DFT results

Formula	Symmetry	Case	Theory	Remark	Result	measured
Zr₂CN	R3̄m	-1.5% uniaxial strain parallel to [112̄0]	DFT (PBEsol)	-	average strain perpendicular to the loading direction 0.340 %	-
ordered W₀.₅Mo₀.₅N	Imm2	+1% axial strain along [100] at fixed cross-section	DFT (PBEsol)	doubtful: the average over energy may be far from the value at the Fermi level itself, and can even change the other way	average DOS within approximately ±0.2 eV of the Fermi level 0.424 states/eV per atom	-
Mg₅Zn₂O₇	I4/mmm	-	SevenNet-0 (machine-learned potential)	-	ΔEf -2.34 eV/atom	-
LaB₆	Pm3̄m	-	PBEsol+D3(BJ)	-	mean atomic volume 9.9 Å3/atom	volume 10.26 Å³/atom (diffraction)
MnFeCo	I4mm	-1% uniaxial strain parallel to [110]	vdW-DF-cx	doubtful	average DOS within approximately ±0.2 eV of the Fermi level 1.397 states/eV per atom; average Fermi velocity 2.754 10⁵ m/s; spin polarization near the Fermi level -20.09 %; highest spin moment of any atom 1.364 μB; energy relative to the unstrained structure 0.795 meV/atom; σ (uniaxial, tension positive) -2.464 GPa	-
open-framework Si (Si24)	Cmcm	-	DFT (r2SCAN)	-	GH 52.37 GPa; E_VRH 130.2 GPa; Poisson's ratio νH in the Hill approximation 0.243; empirical-model Hv 7.908 GPa; polycrystalline longitudinal sound velocity 8.473 km s⁻¹	Si (Fd-3m): shear modulus 66.5 GPa, microindentation hardness 11.27 GPa, longitudinal speed of sound 9101 m/s; Si (diamond, Fd-3m): Poisson's ratio 0.27 (single crystal, 300 K); Si (phase not stated): Young's modulus 164 GPa (polycrystal, indentation modulus, as-grown fluidized-bed granules, nanoindentation)
Ga₂BAs₃	Imm2	-3% (010) biaxial strain	MACE-MPA-0 (machine-learned potential)	without LO-TO splitting	highest Γ-point phonon frequency 391 cm⁻¹	-
AlB₂	P6/mmm	+2.25% (101̄0) biaxial strain	DFT (PBEsol)	-	c 3.330 Å; D_calc 3.054 g/cm^3; mean nearest-neighbour distance 1.951 Å; shortest center-to-vertex distance in the B coordination polyhedron 1.730 Å; maximum first-shell B–neighbour separation r_max 1.757 Å; out-of-plane strain ε⊥ for the (101̄0) orientation -0.509 %	unstrained AlB2 (P6/mmm): a = 3.005, c = 3.245 Å; unstrained AlB2 (hexagonal, P6/mmm): density 3.19 g/cm³ (X-ray)